Computed values

In the lab, OsAs2 (Pnnm) shows a volume of 16.66 Å³/atom (298 K, diffraction). Calculations on omeiite (OsAs₂) with DFT-PBE yield a mean atomic volume of 17.4 Å³ per atom.
Calculations on beta-MgCl2 [P-3m1] (+1% biaxial strain in the (0001) plane) with DFT (LDA) yield a lowest ω_opt(Γ) (< 0 if imaginary) of 164.0 cm-1.
Calculations on AlGaIn₂O₆ [Cm] (-2% biaxial strain in the (001) plane) with DFT (r2SCAN) yield a m_e* of 0.26 m_0.
Calculations on CaCuSe2 [P4/mmm] with MACE-MPA-0 (machine-learned potential) (remark: without LO-TO splitting) yield a highest Γ-point phonon frequency of 212 cm-1.
Calculations on Ca3NiReSe7 [I4mm] (at 4.5 GPa) with DFT-PBEsol yield a volume strain ε_V of -7.883 %.
Calculations on LiTaO3 [R-3c] (at 8 GPa) with DFT-PBEsol yield a harmonic average of the effective mass of holes over crystal directions of 0.705 m_0.
With DFT-PBEsol, we obtain for ordered CsCl₀.₅I₀.₅ [R-3m] an elastic-constant Debye temperature T_D of 113.0 K.
Calculations on PdP₆H₁₂O₄ [C2/m] with SevenNet-0 (machine-learned potential) (remark: doubtful: it includes the strain energy of another functional's geometry) yield a heat of formation of -0.49 eV atom⁻¹.
When CoSbS (Pmn21) is measured, a = 3.608, b = 4.873, c = 5.852 Å (diffraction, on the paper's own axes). When CoSbS (marcasite type, Pmn21) at ambient pressure is measured, the density is 6.87 g/cm³ (298 K, ordered, mineral costibite, X-ray density). With DFT-PBEsol, we obtain for costibite CoSbS [Pmn2₁] (at 2.5 GPa) an a of 3.559 Å, a b of 4.758 Å, a unit-cell edge length c of 5.724 Å, a calculated density of 7.288 g/cc, an average nearest-neighbour interatomic distance of 2.302 Å and a shortest S–neighbor distance in the first coordination shell of 2.232 Å.
With DFT-PBE, we obtain for HfZrVGeO8 [I-4] a total magnetic moment per atom of 0.08 μB per atom.
Measurements on GeO2 (phase not stated) find a formation enthalpy of -580 kJ/mol, or -2.004 eV/atom (298 K). With MACE-MPA-0 (machine-learned potential), we obtain for GeO₂ [I4₁/amd] a heat of formation of -1.73 eV atom⁻¹.
In the lab, GaAu (Pnma) shows a = 6.267, b = 3.421, c = 6.397 Å (diffraction, on the paper's own axes). Calculations on GaAu [Pnma] with DFT-PBEsol yield an a of 6.054 Å, a b of 3.633 Å, a unit-cell edge length c of 6.318 Å, a calculated density of 12.75 g/cc and an average nearest-neighbour interatomic distance of 2.598 Å.
With PET-OMAD-S (machine-learned potential), we obtain for LiAuSe [P4/mmm] an elastic tensor component C11 of 19.46 GPa, an elastic tensor component C12 of 41.51 GPa, an elastic tensor component C13 of 21.49 GPa, an elastic tensor component C33 of 246.6 GPa and an elastic tensor component C44 of -2.62 GPa.
With rev-vdW-DF2, we obtain for MoHfAg₂F₁₂ [Cmmm] an a of 7.241 Å, a calculated density of 4.726 g/cc, an average nearest-neighbour interatomic distance of 1.969 Å, a shortest Ag–neighbor distance in the first coordination shell of 2.258 Å and a d_max from Ag to its first coordination shell of 2.258 Å.
With DFT-PBE, we obtain for Hf₂LaNaO₆ [Amm2] (at 4 GPa) a harmonic average of the effective mass of holes over crystal directions of 1.415 m_0.
Calculations on Al₂CuRh [P4/mmm] with PET-OMat-S (machine-learned potential) yield an elastic tensor component C44 of 98.02 GPa.
Measurements on TaN (phase not stated) find a bulk modulus of 288 GPa. With DFT-PBE, we obtain for delta-TaN a compression modulus of 334 GPa.
With PET-OMAD-S (machine-learned potential), we obtain for In₄NP₃ [Amm2] a mean atomic volume of 22.7 Å³ per atom.
With RPBE, we obtain for huntite-type YGa3B4O12 [R32] a calculated E_gap of 4.60 eV.
Calculations on Ga₂MgAs₂ [R-3m] with DFT-PBE yield a compression modulus of 56 GPa.
Calculations on a sheet of InI with DFT (LDA) yield an electron affinity of 2.86 eV.
With DFT-PBEsol, we obtain for OsMgSrO₄ [I4mm] a mean atomic volume of 12.5 Å³ per atom.
Calculations on RuNi [P4/mmm] with DFT (LDA) yield a near-Fermi-level density of states (DOS, window half-width ≈ 0.2 eV) of 1.245 states/eV per atom and a mean Fermi velocity ⟨v_F⟩ of 4.072 10⁵ m/s.
With PET-OMat-S (machine-learned potential), we obtain for NbTa₂C₃ [C2/m] (+2.4% uniaxial strain along [001]) a strain-induced change in total energy of 8.025 meV per atom and an axial stress under uniaxial loading (tensile positive) of 9.573 GPa.
Calculations on Zn₅CdMg₂Se₈ [R3m] (on the lattice of Mg2CdZn5S8) with DFT-PBE yield a calculated E_gap of 1.35 eV.
Measurements on RuSi (P213) find a band gap of 0.26 eV (electrical transport). Calculations on FeSi-type RuSi [P213] with hybrid DFT (HSE06) (remark: doubtful: the step to a band edge, which was taken from another method's bands, may not hold here) yield a calculated E_gap of 0.59 eV.
Experimentally, NbN (ε, hexagonal, P63/mmc) has a formation enthalpy of -234 kJ/mol. Calculations on cubic NbN with DFT (LDA) yield a heat of formation of -1.42 eV atom⁻¹.
Calculations on Ba₂Si [Fm-3m] (+1.5% biaxial strain in the (001) plane, other dimensions held) with CHGNet 0.3.0+D3(BJ) (machine-learned potential) yield a strain-induced change in total energy of 4.181 meV per atom and a ⟨σ_∥⟩ (tension positive) of 0.996 GPa.
With HSE06@PBE, we obtain for Li2TaNbO6 [R3] (+3% biaxial strain in the (0001) plane) a calculated minimum direct band gap of 5.927 eV.
With DFT (LDA), we obtain for Ta₂YLuO₈ [C2] a m_e* of 1.40 m_0.
Calculations on Ge2Si [I4/mmm] with DFT-PBE yield a mean atomic volume of 18.7 Å³ per atom.
With PET-OMAD-S (machine-learned potential), we obtain for VTiZrN₃ [P-3m1] (P-3m1 order with 33% unlike pairs) a compression modulus of 263 GPa.